Ba2ZnAs2 (Ibam): calculated and measured properties

### Volume
| source | value | notes |
|---|---|---|
| DFT (PBE) | 31.1 Å³/atom | calculated |
| PET-MAD-S 1.6+D3(BJ) (machine-learned potential) | 29.85 Å³/atom | calculated |
| HSEsol | 29.74 Å³/atom | calculated |
| HSE06 hybrid DFT | 30.77 Å³/atom | calculated |
| WC | 29.81 Å³/atom | calculated |
| r2SCAN meta-GGA | 30.74 Å³/atom | calculated |
| DFT (PBEsol) | 29.55 Å³/atom | calculated |
| r2SCANh | 30.74 Å³/atom | calculated |
| r2SCAN+rVV10 | 30.2 Å³/atom | calculated |
| MS1 | 30.97 Å³/atom | calculated |
| measured | 30.14 Å³/atom | 200 K, diffraction |